First-principles data

Formula & Symmetry & System & Method & Remark & Result & measured \\
\hline
Ta6Sn2As & P-62m & - & DFT (PBEsol) & - & elastic constant C33 269.8 GPa; elastic constant C44 71.70 GPa; Poisson's ratio (Hill average) 0.338; longitudinal speed of sound in a polycrystal 4.377 km/s; transverse speed of sound in a polycrystal 2.167 km/s; elastic Debye temperature 276.3 K & - \\
LiZrPtIn & P4/nmm & - & DFT (PBEsol) & - & elastic constant C33 166.2 GPa; elastic constant C44 36.72 GPa; Poisson's ratio (Hill average) 0.315; longitudinal speed of sound in a polycrystal 4.104 km/s; transverse speed of sound in a polycrystal 2.134 km/s; elastic Debye temperature 271.2 K & - \\
CsGeBiCl$_6$ & P312 & - & DFT (PBEsol) & - & elastic constant C33 12.85 GPa; elastic constant C44 5.55 GPa; Poisson's ratio (Hill average) 0.370; longitudinal speed of sound in a polycrystal 2.362 km/s; transverse speed of sound in a polycrystal 1.074 km/s; elastic Debye temperature 109.6 K & - \\
Y$_3$Os$_2$Au & P4/mmm & - & SG4 & - & elastic constant C33 155.7 GPa; elastic constant C44 55.58 GPa; Poisson's ratio (Hill average) 0.317; longitudinal speed of sound in a polycrystal 4.031 km/s; transverse speed of sound in a polycrystal 2.087 km/s; elastic Debye temperature 255.7 K & - \\
Ni$_2$CuGa & P4/mmm & using the Ni$_2$CuSn cell parameters & r2SCAN meta-GGA & - & elastic constant C33 120.9 GPa; elastic constant C44 65.28 GPa; largest spin moment on one atom 0.000 μB; Poisson's ratio (Hill average) 0.273; longitudinal speed of sound in a polycrystal 4.384 km/s; transverse speed of sound in a polycrystal 2.450 km/s & - \\
GaB$_2$NSb$_2$ & P3m1 & - & HISS & - & elastic constant C33 301.3 GPa; elastic constant C44 72.93 GPa; Poisson's ratio (Hill average) 0.206; longitudinal speed of sound in a polycrystal 6.247 km/s; transverse speed of sound in a polycrystal 3.803 km/s; elastic Debye temperature 499.1 K & - \\
BiGaSeO$_6$ & P312 & - & DFT (PBEsol) & - & elastic constant C33 196.6 GPa; elastic constant C44 74.82 GPa; Poisson's ratio (Hill average) 0.305; longitudinal speed of sound in a polycrystal 5.906 km/s; transverse speed of sound in a polycrystal 3.126 km/s; elastic Debye temperature 453.5 K & - \\
Ca$_3$AsBrCl$_2$ & P4/mmm & - & BLYP & - & elastic constant C33 80.06 GPa; elastic constant C44 19.47 GPa; Poisson's ratio (Hill average) 0.226; longitudinal speed of sound in a polycrystal 4.875 km/s; transverse speed of sound in a polycrystal 2.900 km/s; elastic Debye temperature 308.2 K & - \\
V2GaSi & P63/mmc & - & HSE06 hybrid DFT & - & elastic constant C33 223.3 GPa; elastic constant C44 121.5 GPa; Poisson's ratio (Hill average) 0.306 & - \\
SiS$_2$ & P4$_2$/nmc & - & DFT-LDA & - & elastic constant C33 35.22 GPa; elastic constant C44 13.38 GPa; Poisson's ratio (Hill average) 0.269 & - \\
B$_3$Al$_3$As$_2$Sb$_4$ & P3m1 & - & DFT (PBEsol) & - & elastic constant C33 186.4 GPa; elastic constant C44 28.75 GPa; Poisson's ratio (Hill average) 0.322; Vickers hardness (empirical estimate) 4.137 GPa; longitudinal speed of sound in a polycrystal 4.657 km/s; transverse speed of sound in a polycrystal 2.386 km/s & - \\
Cs$_2$MnCl$_4$ & I4/mmm & - & HSE06 hybrid DFT & not the ground state & elastic constant C33 32.60 GPa; elastic constant C44 5.19 GPa; largest spin moment on one atom 4.637 μB; Poisson's ratio (Hill average) 0.299; longitudinal speed of sound in a polycrystal 2.974 km/s; transverse speed of sound in a polycrystal 1.592 km/s & ordered moment 4.9 μB (α (low-temperature, K2NiF4 type), for Mn, 4.2 K, neutron diffraction) \\
Au2AlGaO4 & R-3m & on the lattice of Ag2AlGaO4 & HSE12s & - & elastic constant C33 512.2 GPa; elastic constant C44 35.74 GPa; Poisson's ratio (Hill average) 0.330; longitudinal speed of sound in a polycrystal 5.408 km/s; transverse speed of sound in a polycrystal 2.727 km/s; elastic Debye temperature 404.8 K & - \\
Ta$_4$Nb$_3$ & P6/mmm & using the Ta$_4$V$_3$ cell parameters & DFT (PBEsol) & - & elastic constant C33 513.1 GPa; elastic constant C44 56.99 GPa; Poisson's ratio (Hill average) 0.373; longitudinal speed of sound in a polycrystal 5.334 km/s; transverse speed of sound in a polycrystal 2.397 km/s; elastic Debye temperature 320.6 K & - \\
SrPtBr$_6$ & R$\bar{3}$ & using the SrNiBr$_6$ cell parameters & DFT (PBEsol) & - & elastic constant C33 53.24 GPa; elastic constant C44 13.62 GPa; Poisson's ratio (Hill average) 0.369; longitudinal speed of sound in a polycrystal 3.133 km/s; transverse speed of sound in a polycrystal 1.427 km/s; elastic Debye temperature 158.3 K & - \\
MgCdTe2 & P-4m2 & - & PBEsol+D3(BJ) & - & elastic constant C33 47.44 GPa; elastic constant C44 14.33 GPa; Poisson's ratio (Hill average) 0.379; longitudinal speed of sound in a polycrystal 3.346 km/s; transverse speed of sound in a polycrystal 1.476 km/s; elastic Debye temperature 154.4 K & - \\
Nb2MoRu & P4/mmm & - & DFT (PBEsol) & - & elastic constant C33 433.5 GPa; elastic constant C44 81.30 GPa; Poisson's ratio (Hill average) 0.323; longitudinal speed of sound in a polycrystal 6.141 km/s; transverse speed of sound in a polycrystal 3.139 km/s; elastic Debye temperature 416.5 K & - \\
SrBi2S4 & R-3m & on the lattice of CaBi2S4 & DFT-LDA & - & elastic constant C33 97.47 GPa; elastic constant C44 57.65 GPa; Poisson's ratio (Hill average) 0.291 & - \\
ZrTiSi & I4/mmm & - & DFT (PBEsol) & - & elastic constant C33 301.2 GPa; elastic constant C44 90.32 GPa; Poisson's ratio (Hill average) 0.286 & - \\
Mo$_2$TiSiC$_4$ & P3m1 & - & DFT (PBEsol) & - & elastic constant C33 335.9 GPa; elastic constant C44 34.37 GPa; Poisson's ratio (Hill average) 0.383; longitudinal speed of sound in a polycrystal 7.199 km/s; transverse speed of sound in a polycrystal 3.131 km/s; elastic Debye temperature 459.8 K & - \\
BaSnO$_3$ & R$\bar{3}$ & - & DFT (PBEsol) & - & elastic constant C33 123.1 GPa; elastic constant C44 34.97 GPa; Poisson's ratio (Hill average) 0.335; longitudinal speed of sound in a polycrystal 4.888 km/s; transverse speed of sound in a polycrystal 2.434 km/s; elastic Debye temperature 322.6 K & BaSnO3 (Pm-3m): Poisson's ratio 0.221 (polycrystal, 95% dense, ultrasonic pulse-echo), longitudinal speed of sound 6.373 km/s (polycrystal, 95% dense, ultrasonic pulse-echo); BaSnO3 (cubic, Pm-3m): transverse speed of sound 3333 m/s (single crystal, 298 K), Debye temperature 522 K (ceramic, from elastic constants) \\
Ca$_7$As$_3$O$_2$ & I4/mmm & - & DFT (PBEsol) & - & elastic constant C33 88.87 GPa; elastic constant C44 34.73 GPa; Poisson's ratio (Hill average) 0.255; longitudinal speed of sound in a polycrystal 5.499 km/s; transverse speed of sound in a polycrystal 3.155 km/s; elastic Debye temperature 376.8 K & - \\
Sc$_4$CoPd$_2$Zn & R$\bar{3}$m & - & HSE06 hybrid DFT & - & elastic constant C33 158.3 GPa; elastic constant C44 54.88 GPa; Poisson's ratio (Hill average) 0.301; longitudinal speed of sound in a polycrystal 5.280 km/s; transverse speed of sound in a polycrystal 2.817 km/s; elastic Debye temperature 361.0 K & - \\
ScAsTe & P4/nmm & - & DFT-LDA & - & elastic constant C33 131.7 GPa; elastic constant C44 37.91 GPa; Poisson's ratio (Hill average) 0.268; longitudinal speed of sound in a polycrystal 4.759 km/s; transverse speed of sound in a polycrystal 2.681 km/s; elastic Debye temperature 320.8 K & - \\